## rhombohedral BiGeSe₃ (R-3)
DFT (LDA) results
formation enthalpy: -0.3 eV per atom

## SrMgNi4Sn2 (R-3m)
WC results
remark: doubtful: it includes the strain energy of another functional's geometry
formation enthalpy: -0.2 eV per atom

## orthorhombic Cu₃Mg (Pmmn)
DFT-PBEsol results
formation enthalpy: 0.0 eV per atom

## trigonal Al₂C₂CrV₃ (P3m1)
SCAN+rVV10 results
remark: doubtful: it includes the strain energy of another functional's geometry
formation enthalpy: -0.5 eV per atom

## cubic CaMnO₃
RPA@r²SCAN results
remark: not the ground state
formation enthalpy: -2.4 eV per atom
measured: CaMnO3 (Pnma): formation enthalpy = -1238 kJ/mol (powder)

## MnRuIrGa (R3m)
DFT-r2SCAN results
formation enthalpy: -0.5 eV per atom

## ZnSnO3 (I4/mcm)
AM05 results
formation enthalpy: -1.2 eV per atom

## rhombohedral CoNb₂NiSi₂ (R-3m)
r²SCAN+rVV10 results
formation enthalpy: -0.1 eV per atom

## tetragonal Fe₅Sn₇ (I4mm)
DFT-r2SCAN results
formation enthalpy: 0.1 eV per atom

## orthorhombic Nb₂O₅ (Pnma)
DFT-PBEsol results
formation enthalpy: -2.7 eV per atom
measured: Nb2O5 (phase not stated): formation enthalpy = -1940 kJ/mol (298 K)

## Fe2Ni9Si (P4/mmm)
DFT-PBEsol results
formation enthalpy: -0.2 eV per atom

## SrAg2GeS3Se (P21)
PBEsol+D3 results
remark: doubtful: it includes the strain energy of another functional's geometry
formation enthalpy: -0.9 eV per atom

## tetragonal CoCuRuTi₃ (I4/mmm), I4/mmm-ordered, unlike-pair fraction 80%
MACE-MPA-0 (machine-learned potential) results
formation enthalpy: -0.4 eV per atom

## rhombohedral O₃Sb₄ (R-3m)
MACE-MPA-0 (machine-learned potential) results
remark: doubtful: it includes the strain energy of another functional's geometry
formation enthalpy: -0.7 eV per atom

## Hg4MgSe4Te (Imm2)
optPBE-vdW results
formation enthalpy: -0.3 eV per atom

## rhombohedral LiPdPt₂Sc₄ (R-3m)
PET-OMat-S (machine-learned potential) results
formation enthalpy: -0.9 eV per atom